Calculated properties

AcAsS (P21/m) | HSE06 | theoretical least direct gap: 0.90 eV | theoretical band gap with spin-orbit coupling: 0.86 eV
LuMo(PO4)3 (No. 161) | r2SCAN | net magnetic moment: 0.0 μB/atom
TiAsS2 (No. 164) | r2SCAN | net magnetic moment: 0.0 μB/atom
vaterite-type yttrium orthoborate (No. 15) | r2SCAN | density: 4.50 g/cm³ | energy above competing phases: -83 meV/atom | cohesive energy: 7.14 eV/atom
Ca16BiSi7O31F (No. 1) | PBE0 | net magnetic moment: 0.0 μB/atom
K2Zn2ZrS5 (No. 63) | r2SCAN | shear modulus: 20 GPa | Young's modulus: 50 GPa
Ni29Ir2O32 (No. 12) | r²SCAN+U | bulk modulus: 209 GPa
MnTi2N3 (I4/mmm) | r2SCAN | shear modulus: 160 GPa | Young's modulus: 393 GPa
Ga2AlN3 (No. 119), neutral nitrogen vacancy, N-rich | r²SCAN+rVV10 | formation energy: 4.2 eV
InRe3N6 (No. 182), elements: metals | r2SCAN | energy of the cheapest swap of two unlike atoms: 6.66 eV
KIrGe (P4/nmm) | r2SCAN | bulk modulus: 28 GPa
MgZrN2 (I41/amd) | an optimally tuned hybrid (PBE-based) | tuned share of exact exchange at short range: 16.6 % | spread of the Wannier function that it's tuned on: 1.98 Å²
CoSn-type NiIn(30-31) slab, NM calculation | r2SCAN | work function: 4.3 eV
NaCu2Ta4O12 (No. 71) | HSE06 | formation energy: -2.4 eV/atom
Ba3ZnO4(0001) slab (No. 167) | r2SCAN | surface energy: 0.5 J/m2
MoO3 (molybdic anhydride) (No. 148) | r²SCAN+U | theoretical least direct gap: 2.54 eV; vs experiment: MoO3 (orthorhombic alpha-MoO3, Pnma): smallest direct gap = 3.2 eV (nanostructure, diffuse reflectance spectroscopy)
MgZn3TeS3 (No. 31) | the study of doping limits (r²SCAN+rVV10, against HSE06's band edges) | n-type doping limit below the conduction-band bottom: 0.64 eV | p-type doping limit above the valence-band top: -0.02 eV
CsTi3PbBi3 (No. 166) | r²SCAN+rVV10 | density: 8.15 g/cm³ | energy above competing phases: -10 meV/atom | cohesive energy: 3.65 eV/atom | states at Fermi level: 0.53 per eV per atom
Ti16O31 (No. 44) | r2SCAN | bulk modulus: 177 GPa
Ac2B15(0001) slab (No. 166) | r2SCAN | surface energy: 1.7 J/m2
K2Ba2O3 (R-3m) | HSE06 | theoretical least direct gap: 4.02 eV
Cu7Zr16N16Se12 (No. 6) | r2SCAN | theoretical band gap: 0.0 eV
Ba2Mg2Zn2B3As4N3 (P321) | HSE06 | theoretical band gap: 1.5 eV
V5Mn4Fe2 (No. 123) | r2SCAN | bulk modulus: 105 GPa